Simulation summary

Compound & Space group & System & Theory & Remark & Volume [Å³/atom] & lab value \\
\hline
BaLi$_2$AsP & I4mm, No. 107 & - & vdW-DF-C09 & - & 20.7 & - \\
BiNa$_2$LaS$_4$ & P-1, No. 2 & uniaxial [001] strain of -1% & MACE-MPA-0 (machine-learned potential) & - & 25.2 & - \\
Ti$_2$ZrHfAs$_2$ & I4mm, No. 107 & - & r²SCAN & - & 17.5 & - \\
zinc blende CdSe & F-43m, No. 216 & +0.8% isotropic strain within the (110) plane & GGA-PBEsol & - & 28.2 & unstrained CdSe (P63mc): volume = 28.05 Å³/atom (diffraction) \\
TaNiSi & Pnma & - & GAM & - & 13.0 & - \\
MoTa$_2$Ge$_2$Si$_4$ & C2, No. 5 & at 12 GPa & r²SCAN & - & 13.8 & - \\
HfLi$_2$K$_2$Te$_4$ & C2/m, No. 12 & - & GGA-PBEsol & - & 29.0 & - \\
MnMgTeO$_6$ & P312, No. 149 & at 6 GPa & DFT-LDA & not the ground state & 9.9 & - \\
GaCdAg$_6$ & P4/mmm, No. 123 & - & HISS & - & 17.8 & - \\
InLaCa$_2$Si & I4mm, No. 107 & -1% isotropic strain within the (001) plane & r²SCAN & - & 29.3 & - \\
ZnPd$_3$La$_2$Sb$_4$ & P-4m2, No. 115 & - & MACE-MPA-0 (machine-learned potential) & - & 23.5 & - \\
Ca$_3$SiO & Imma, No. 74 & uniaxial [010] strain of -1% & PET-OMat-S (machine-learned potential) & - & 21.0 & unstrained Ca3SiO (Pnma): volume = 20.98 Å³/atom (diffraction) \\